Q: What does r²SCAN give for Al$_{2}$NbVO$_{8}$ (space group No. 51) (ε$_{biax}$ = -1.2% in the (001) plane) (remark: doubtful)?
A: The electron effective mass m* is 3.77 m_e.

Q: What does DD-r²SCANH give for cesium uranate (space group No. 65) (+2% [100] uniaxial strain)?
A: The calculated direct band gap is 5.987 eV.

Task: estimate the SG4 result for Cd$_{5}$Mg$_{3}$S$_{7}$Te (space group No. 8).
Answer: electron effective mass m* 0.18 m_e

Q: What does rSCAN give for NbSn$_{3}$S$_{7}$Se (space group No. 160)?
A: The density of states N(E) averaged over approximately E$_{F}$ ± 0.4 eV is 0.312 states/eV per atom.

Task: estimate the BEEF-vdW result for Y$_{6}$Ru$_{4}$ZnCd (space group No. 123) (at p = 2 GPa).
Answer: density of states N(E) averaged over approximately E$_{F}$ ± 0.4 eV 0.632 states/eV per atom

Task: estimate the HSE06 result for Ba$_{2}$Nb$_{5}$O$_{9}$ (space group No. 123) (+2.25% biaxial strain parallel to (100), zero out-of-plane strain).
Answer: density of states N(E) averaged over approximately E$_{F}$ ± 0.4 eV 0.114 states/eV per atom, strain energy E$_{s}$ 18.34 meV/atom and average in-plane normal stress (+ tensile, − compressive) 9.183 GPa

Q: What does MACE-MPA-0 (machine-learned potential) give for BaHfPd2Sb2 (space group P-3m1)?
A: The incompressibility is 61 GPa.

Q: What does PET-OMAD-S (machine-learned potential) give for Ga$_{3}$B$_{3}$P$_{2}$Sb$_{4}$ (space group No. 8)?
A: The elastic-constant Debye temperature T$_{D}$ is 375.1 K.

Q: What does PBEsol give for Fe$_{4}$Ga$_{5}$Si$_{3}$ (space group No. 5)?
A: The theoretical density is 6.124 g/cm³, the nearest-neighbor distance averaged over all atoms is 2.303 angstrom, the lattice parameter a is 8.150 angstrom, the unit cell dimension b is 8.640 angstrom, the c is 5.335 angstrom and the conventional unit-cell parameter β is 108.7 deg.

Q: What does r²SCAN give for Zr$_{2}$W$_{2}$N$_{3}$ (space group No. 12) (+1.6% [100] uniaxial strain)?
A: The density of states N(E) averaged over approximately E$_{F}$ ± 0.2 eV is 0.240 states/eV per atom, the strain energy E$_{s}$ is 3.196 meV/atom and the uniaxial stress (+ tensile, − compressive) is 4.940 GPa.

Q: What does PET-OMat-S (machine-learned potential) give for AgPtAu6 (space group I4/mmm) (+0.75% biaxial strain in the (110) plane)?
A: The strain energy E$_{s}$ is 0.314 meV/atom and the average in-plane normal stress (+ tensile, − compressive) is 0.412 GPa.

Task: estimate the PET-OMat-S (machine-learned potential) result for Al$_{2}$B$_{3}$As$_{3}$Sb$_{2}$ (space group No. 44) (uniaxial ε_[010] = +3%, ε$_{⊥}$ = 0).
Answer: strain energy E$_{s}$ 7.810 meV/atom and uniaxial stress (+ tensile, − compressive) 4.162 GPa

Q: What does EAM (force field) give for D03 Cu$_{3}$Al (ε$_{biax}$ = +1.5% in the (110) plane)?
A: The volume is 11.4 A^3/atom.

Task: estimate the PET-OMat-S+D3(BJ) (machine-learned potential) result for As$_{2}$TeSeBr$_{2}$ (space group No. 6).
Answer: modulus of rigidity (Hill average) 10.80 GPa, polycrystalline Young's modulus (Hill) 27.89 GPa and Poisson's ratio (Voigt–Reuss–Hill average) 0.292

Task: estimate the MACE-MPA-0 (machine-learned potential) result for Hf$_{2}$NiSi$_{3}$ (space group No. 69).
Answer: lowest optical phonon frequency at Γ (imaginary shown as negative) 30.54 cm⁻¹

Task: estimate the PBEsol result for CoAg$_{3}$Ti$_{3}$Al (space group No. 21).
Answer: lattice parameter a 5.595 angstrom, unit cell dimension b 7.729 angstrom, c 5.692 angstrom, theoretical density 7.462 g/cm³ and nearest-neighbor distance averaged over all atoms 2.697 angstrom

Task: estimate the r²SCAN result for AuSn$_{4}$InSb$_{4}$ (space group No. 3) (at p = 1.5 GPa) (remark: doubtful: this method may have relaxed the cell to another structure than the given one).
Answer: volume 27.1 A^3/atom

Task: estimate the revTPSS result for rocksalt hafnium nitride (+2.4% [111] uniaxial strain).
Answer: volume 11.6 A^3/atom
Measurements on unstrained HfN (Fm-3m) find a volume of 11.53 Å³/atom (diffraction).

Task: estimate the PBEsol result for Cu$_{6}$Sn (space group No. 166).
Answer: volume 12.8 A^3/atom

Task: estimate the rev-vdW-DF2 result for gallium oxide (space group No. 62) (+2.25% [100] uniaxial strain).
Answer: reciprocal of the direction-averaged inverse hole effective mass 3.514 m_e, strain energy E$_{s}$ 4.276 meV/atom and uniaxial stress (+ tensile, − compressive) 5.402 GPa

Q: What does PBEsol give for Nb$_{2}$Co$_{3}$Si Laves phase?
A: The formation energy is -0.53 eV per atom.

Q: What does HSE06 give for Ga2B2N3As (space group Imm2) (on the lattice of Al2B2N3As)?
A: The calculated VBM–CBM gap is 2.34 eV.

Q: What does r²SCAN give for Mg$_{2}$Pb$_{3}$Se$_{3}$S$_{2}$ (space group No. 44) (uniaxial ε_[100] = +1.5%, ε$_{⊥}$ = 0)?
A: The electron effective mass m* is 0.29 m_e.

Task: estimate the HSEsol result for KLaTi$_{2}$O$_{6}$ (space group No. 38) (in the unit cell of KLaZr$_{2}$O$_{6}$).
Answer: calculated direct band gap 4.428 eV

Q: What does r²SCAN give for Y$_{3}$PtCd$_{2}$ (space group No. 164)?
A: The density of states N(E) averaged over approximately E$_{F}$ ± 0.2 eV is 0.554 states/eV per atom.

Task: estimate the HSE12 result for MgCr3VTe8 (space group R3m).
Answer: maximum local spin moment 3.395 μB

Q: What does MACE-MPA-0 (machine-learned potential) give for Ba$_{2}$ZnAl (space group No. 44) (remark: without LO-TO splitting)?
A: The highest phonon wavenumber at q = 0 (without LO–TO splitting) is 212 cm⁻¹.

Task: estimate the WC result for rhombohedral perovskite lanthanum aluminate.
Answer: calculated VBM–CBM gap 3.94 eV
Measurements on LaAlO3 (R-3c) find a band gap of 5.6 eV (single crystal, optical measurement).

Task: estimate the SG4 result for Li$_{2}$ZnBr$_{2}$I$_{2}$ (space group No. 1).
Answer: volume 30.7 A^3/atom

Task: estimate the mBEEF result for Na$_{5}$CuN$_{2}$ (space group No. 139) (-0.5% [001] uniaxial strain).
Answer: volume 22.4 A^3/atom

Q: What does r²SCAN give for Ag$_{2}$Zn$_{5}$Al (space group No. 139) (initial structure: I4/mmm)?
A: The density of states N(E) averaged over approximately E$_{F}$ ± 0.2 eV is 0.300 states/eV per atom.

Q: What does HSE06 give for Sc$_{4}$IrCu$_{3}$ (space group No. 123) (remark: without LO-TO splitting)?
A: The highest phonon wavenumber at q = 0 (without LO–TO splitting) is 299 cm⁻¹.